[Boltzmann equation in r2SCAN+rVV10] AlSiTe in R-3m, #166: fractional contribution of intermode tunnelling to κ_ph at T = 300 K from the phonon Boltzmann equation in r2SCAN = 0.20 %, κ_ph anisotropy ratio (max/min, 300 K, r2SCAN-BTE) = 14.33, minimum principal component of κ_ph(300 K) from the BTE at the r²SCAN level = 2.20 W m⁻¹ K⁻¹, mean fractional phonon linewidth at T = 300 K from r²SCAN Boltzmann transport calculations = 0.48 %, mean κ_lat at T = 300 K obtained by solving the phonon Boltzmann equation with r2SCAN force constants = 21.70 W m⁻¹ K⁻¹
[Boltzmann equation in r2SCAN+rVV10] zinc-blende CdSe: fractional contribution of intermode tunnelling to κ_ph at T = 300 K from the phonon Boltzmann equation in r2SCAN = 2.08 %, κ_ph anisotropy ratio (max/min, 300 K, r2SCAN-BTE) = 1.00, minimum principal component of κ_ph(300 K) from the BTE at the r²SCAN level = 6.96 W m⁻¹ K⁻¹, mean fractional phonon linewidth at T = 300 K from r²SCAN Boltzmann transport calculations = 2.57 %, mean κ_lat at T = 300 K obtained by solving the phonon Boltzmann equation with r2SCAN force constants = 6.96 W m⁻¹ K⁻¹ [measured: CdSe (P63mc): thermal conductivity 4.53 W/(m K) (295 K)]
[Boltzmann equation in r2SCAN] CaOSZn in P63mc, #186: fractional contribution of intermode tunnelling to κ_ph at T = 300 K from the phonon Boltzmann equation in r2SCAN = 1.62 %, κ_ph anisotropy ratio (max/min, 300 K, r2SCAN-BTE) = 1.27, minimum principal component of κ_ph(300 K) from the BTE at the r²SCAN level = 6.00 W m⁻¹ K⁻¹, mean fractional phonon linewidth at T = 300 K from r²SCAN Boltzmann transport calculations = 1.71 %, mean κ_lat at T = 300 K obtained by solving the phonon Boltzmann equation with r2SCAN force constants = 7.09 W m⁻¹ K⁻¹, r2SCAN orientationally averaged lattice thermal conductivity κ_lat for 20 nm grains at 300 K = 3.19 W m⁻¹ K⁻¹
[Boltzmann equation in r2SCAN] Al3GaN4 in Pm, #6: fractional contribution of intermode tunnelling to κ_ph at T = 300 K from the phonon Boltzmann equation in r2SCAN = 0.00 %, κ_ph anisotropy ratio (max/min, 300 K, r2SCAN-BTE) = 1.42, minimum principal component of κ_ph(300 K) from the BTE at the r²SCAN level = 123.05 W m⁻¹ K⁻¹, mean fractional phonon linewidth at T = 300 K from r²SCAN Boltzmann transport calculations = 0.20 %, orientationally averaged κ_lat at 300 K from r2SCAN = 142.88 W m⁻¹ K⁻¹
[Boltzmann equation in r2SCAN] Sc4O4SeS2 in Pc: fractional contribution of intermode tunnelling to κ_ph at T = 300 K from the phonon Boltzmann equation in r2SCAN = 13.71 %, κ_ph anisotropy ratio (max/min, 300 K, r2SCAN-BTE) = 3.89, minimum principal component of κ_ph(300 K) from the BTE at the r²SCAN level = 1.86 W m⁻¹ K⁻¹, mean phonon Γ/ω (r2SCAN, 300 K) = 1.9 %, orientationally averaged κ_lat at 300 K from r2SCAN = 4.49 W m⁻¹ K⁻¹
[Boltzmann equation in r2SCAN+rVV10] Cd2Te3Zn in Cc, #9: fractional contribution of intermode tunnelling to κ_ph at T = 300 K from the phonon Boltzmann equation in r2SCAN = 3.06 %, κ_ph anisotropy ratio (max/min, 300 K, r2SCAN-BTE) = 1.11, minimum principal component of κ_ph(300 K) from the BTE at the r²SCAN level = 3.81 W m⁻¹ K⁻¹, mean fractional phonon linewidth at T = 300 K from r²SCAN Boltzmann transport calculations = 1.87 %, mean κ_lat at T = 300 K obtained by solving the phonon Boltzmann equation with r2SCAN force constants = 4.04 W m⁻¹ K⁻¹
[Boltzmann equation in r2SCAN] calcium ferrite-type In2O4Sr: fractional contribution of intermode tunnelling to κ_ph at T = 300 K from the phonon Boltzmann equation in r2SCAN = 6.05 %, κ_ph anisotropy ratio (max/min, 300 K, r2SCAN-BTE) = 2.03, minimum principal component of κ_ph(300 K) from the BTE at the r²SCAN level = 5.20 W m⁻¹ K⁻¹, mean fractional phonon linewidth at T = 300 K from r²SCAN Boltzmann transport calculations = 2.04 %, orientationally averaged κ_lat at 300 K from r2SCAN = 7.13 W m⁻¹ K⁻¹
[Boltzmann equation in r2SCAN] Ag2CdS2Se2Si in C2, #5: fractional contribution of intermode tunnelling to κ_ph at T = 300 K from the phonon Boltzmann equation in r2SCAN = 28.85 %, lattice thermal conductivity anisotropy κ_max/κ_min at 300 K (r2SCAN) = 1.27, minimum over directions of the r2SCAN lattice thermal conductivity (LTC) at 300 K = 0.40 W m⁻¹ K⁻¹, mean phonon Γ/ω (r2SCAN, 300 K) = 7.8 %, mean κ_lat at T = 300 K obtained by solving the phonon Boltzmann equation with r2SCAN force constants = 0.45 W m⁻¹ K⁻¹
[Boltzmann equation in r2SCAN] MnS14Sn2Tm6 in P3, #143: fractional contribution of intermode tunnelling to κ_ph at T = 300 K from the phonon Boltzmann equation in r2SCAN = 21.59 %, mean phonon Γ/ω (r2SCAN, 300 K) = 2.7 %
[Boltzmann equation in r2SCAN] In2O7Ti2 in C2/m, #12: fractional contribution of intermode tunnelling to κ_ph at T = 300 K from the phonon Boltzmann equation in r2SCAN = 6.47 %, κ_ph anisotropy ratio (max/min, 300 K, r2SCAN-BTE) = 1.12, minimum over directions of the r2SCAN lattice thermal conductivity (LTC) at 300 K = 5.81 W m⁻¹ K⁻¹, mean fractional phonon linewidth at T = 300 K from r²SCAN Boltzmann transport calculations = 3.15 %, mean κ_lat at T = 300 K obtained by solving the phonon Boltzmann equation with r2SCAN force constants = 6.13 W m⁻¹ K⁻¹
[Boltzmann equation in r2SCAN] Li2O4Rb2Si in P-1, #2: fractional contribution of intermode tunnelling to κ_ph at T = 300 K from the phonon Boltzmann equation in r2SCAN = 23.00 %, κ_ph anisotropy ratio (max/min, 300 K, r2SCAN-BTE) = 1.50, minimum over directions of the r2SCAN lattice thermal conductivity (LTC) at 300 K = 1.02 W m⁻¹ K⁻¹, mean fractional phonon linewidth at T = 300 K from r²SCAN Boltzmann transport calculations = 3.90 %, mean κ_lat at T = 300 K obtained by solving the phonon Boltzmann equation with r2SCAN force constants = 1.32 W m⁻¹ K⁻¹
[Boltzmann equation in r2SCAN] CuGaTe4Zn2 in I-42m, #121: fractional contribution of intermode tunnelling to κ_ph at T = 300 K from the phonon Boltzmann equation in r2SCAN = 1.08 %, κ_ph anisotropy ratio (max/min, 300 K, r2SCAN-BTE) = 1.01, minimum principal component of κ_ph(300 K) from the BTE at the r²SCAN level = 12.10 W m⁻¹ K⁻¹, mean fractional phonon linewidth at T = 300 K from r²SCAN Boltzmann transport calculations = 1.00 %, mean κ_lat at T = 300 K obtained by solving the phonon Boltzmann equation with r2SCAN force constants = 12.17 W m⁻¹ K⁻¹
[Boltzmann equation in r2SCAN] AsMnO4 in P21/c, #14: fractional contribution of intermode tunnelling to κ_ph at T = 300 K from the phonon Boltzmann equation in r2SCAN = 13.60 %, mean fractional phonon linewidth at T = 300 K from r²SCAN Boltzmann transport calculations = 2.41 %
[Boltzmann equation in r2SCAN] CdMgTe4Zn2 in I-42m, #121: fractional contribution of intermode tunnelling to κ_ph at T = 300 K from the phonon Boltzmann equation in r2SCAN = 1.00 %, κ_ph anisotropy ratio (max/min, 300 K, r2SCAN-BTE) = 1.07, minimum principal component of κ_ph(300 K) from the BTE at the r²SCAN level = 6.18 W m⁻¹ K⁻¹, mean fractional phonon linewidth at T = 300 K from r²SCAN Boltzmann transport calculations = 1.10 %, mean κ_lat at T = 300 K obtained by solving the phonon Boltzmann equation with r2SCAN force constants = 6.48 W m⁻¹ K⁻¹
[Boltzmann equation in r2SCAN] Lu2Sn2O7 in Fd-3m: fractional contribution of intermode tunnelling to κ_ph at T = 300 K from the phonon Boltzmann equation in r2SCAN = 25.83 %, κ_ph anisotropy ratio (max/min, 300 K, r2SCAN-BTE) = 1.00, minimum principal component of κ_ph(300 K) from the BTE at the r²SCAN level = 2.27 W m⁻¹ K⁻¹, mean fractional phonon linewidth at T = 300 K from r²SCAN Boltzmann transport calculations = 5.19 %, orientationally averaged κ_lat at 300 K from r2SCAN = 2.27 W m⁻¹ K⁻¹
[Boltzmann equation in r2SCAN] Cd6GeO8 in Fm-3m, #225: fractional contribution of intermode tunnelling to κ_ph at T = 300 K from the phonon Boltzmann equation in r2SCAN = 7.89 %, κ_ph anisotropy ratio (max/min, 300 K, r2SCAN-BTE) = 1.00, minimum principal component of κ_ph(300 K) from the BTE at the r²SCAN level = 5.01 W m⁻¹ K⁻¹, mean phonon Γ/ω (r2SCAN, 300 K) = 3.7 %, orientationally averaged κ_lat at 300 K from r2SCAN = 5.01 W m⁻¹ K⁻¹
[Boltzmann equation in r2SCAN] LiNbO3-type ZnTiO3 in R3c: fractional contribution of intermode tunnelling to κ_ph at T = 300 K from the phonon Boltzmann equation in r2SCAN = 11.08 %, κ_ph anisotropy ratio (max/min, 300 K, r2SCAN-BTE) = 1.10, minimum principal component of κ_ph(300 K) from the BTE at the r²SCAN level = 5.18 W m⁻¹ K⁻¹, mean fractional phonon linewidth at T = 300 K from r²SCAN Boltzmann transport calculations = 3.35 %, mean κ_lat at T = 300 K obtained by solving the phonon Boltzmann equation with r2SCAN force constants = 5.35 W m⁻¹ K⁻¹, r2SCAN orientationally averaged lattice thermal conductivity κ_lat for 20 nm grains at 300 K = 2.66 W m⁻¹ K⁻¹
[Boltzmann equation in r2SCAN] Cs2Mg3P4Sn in Cm, #8: fractional contribution of intermode tunnelling to κ_ph at T = 300 K from the phonon Boltzmann equation in r2SCAN = 3.81 %, κ_ph anisotropy ratio (max/min, 300 K, r2SCAN-BTE) = 2.36, minimum principal component of κ_ph(300 K) from the BTE at the r²SCAN level = 1.46 W m⁻¹ K⁻¹, mean fractional phonon linewidth at T = 300 K from r²SCAN Boltzmann transport calculations = 1.49 %, orientationally averaged κ_lat at 300 K from r2SCAN = 2.33 W m⁻¹ K⁻¹
[Boltzmann equation in r2SCAN] Zr3WN6 in Cmc21: fractional contribution of intermode tunnelling to κ_ph at T = 300 K from the phonon Boltzmann equation in r2SCAN = 6.40 %, κ_ph anisotropy ratio (max/min, 300 K, r2SCAN-BTE) = 1.67, minimum principal component of κ_ph(300 K) from the BTE at the r²SCAN level = 4.64 W m⁻¹ K⁻¹, mean fractional phonon linewidth at T = 300 K from r²SCAN Boltzmann transport calculations = 1.68 %, mean κ_lat at T = 300 K obtained by solving the phonon Boltzmann equation with r2SCAN force constants = 6.47 W m⁻¹ K⁻¹, r2SCAN orientationally averaged lattice thermal conductivity κ_lat for 20 nm grains at 300 K = 2.61 W m⁻¹ K⁻¹
[Boltzmann equation in r2SCAN+rVV10] Ga2SnTe in I-42d, #122: fractional contribution of intermode tunnelling to κ_ph at T = 300 K from the phonon Boltzmann equation in r2SCAN = 1.59 %, κ_ph anisotropy ratio (max/min, 300 K, r2SCAN-BTE) = 1.15, minimum principal component of κ_ph(300 K) from the BTE at the r²SCAN level = 8.45 W m⁻¹ K⁻¹, mean fractional phonon linewidth at T = 300 K from r²SCAN Boltzmann transport calculations = 1.20 %, mean κ_lat at T = 300 K obtained by solving the phonon Boltzmann equation with r2SCAN force constants = 9.29 W m⁻¹ K⁻¹
[Boltzmann equation in r2SCAN] CrMg2S8Sc3 in R-3m, #166: fractional contribution of intermode tunnelling to κ_ph at T = 300 K from the phonon Boltzmann equation in r2SCAN = 2.79 %, mean fractional phonon linewidth at T = 300 K from r²SCAN Boltzmann transport calculations = 0.99 %
[Boltzmann equation in r2SCAN] N2Zn3 in Ia-3, #206: fractional contribution of intermode tunnelling to κ_ph at T = 300 K from the phonon Boltzmann equation in r2SCAN = 25.00 %, κ_ph anisotropy ratio (max/min, 300 K, r2SCAN-BTE) = 1.00, minimum principal component of κ_ph(300 K) from the BTE at the r²SCAN level = 2.93 W m⁻¹ K⁻¹, mean fractional phonon linewidth at T = 300 K from r²SCAN Boltzmann transport calculations = 4.30 %, orientationally averaged κ_lat at 300 K from r2SCAN = 2.93 W m⁻¹ K⁻¹
[Boltzmann equation in r2SCAN+rVV10] NiAs-type MgS: fractional contribution of intermode tunnelling to κ_ph at T = 300 K from the phonon Boltzmann equation in r2SCAN = 2.44 %, κ_ph anisotropy ratio (max/min, 300 K, r2SCAN-BTE) = 1.16, minimum principal component of κ_ph(300 K) from the BTE at the r²SCAN level = 9.78 W m⁻¹ K⁻¹, mean fractional phonon linewidth at T = 300 K from r²SCAN Boltzmann transport calculations = 1.45 %, mean phonon thermal conductivity κ_ph at 300 K calculated using r2SCAN with van der Waals corrections = 10.3 W m⁻¹ K⁻¹
[Boltzmann equation in r2SCAN] chalcopyrite P2SnZn: fractional contribution of intermode tunnelling to κ_ph at T = 300 K from the phonon Boltzmann equation in r2SCAN = 0.45 %, κ_ph anisotropy ratio (max/min, 300 K, r2SCAN-BTE) = 1.03, minimum principal component of κ_ph(300 K) from the BTE at the r²SCAN level = 37.87 W m⁻¹ K⁻¹, mean fractional phonon linewidth at T = 300 K from r²SCAN Boltzmann transport calculations = 0.36 %, mean κ_lat at T = 300 K obtained by solving the phonon Boltzmann equation with r2SCAN force constants = 38.19 W m⁻¹ K⁻¹, r2SCAN orientationally averaged lattice thermal conductivity κ_lat for 20 nm grains at 300 K = 4.27 W m⁻¹ K⁻¹ [measured: thermal conductivity 4.2 W/(m K) (polycrystal, 300 K, flash thermal diffusivity)]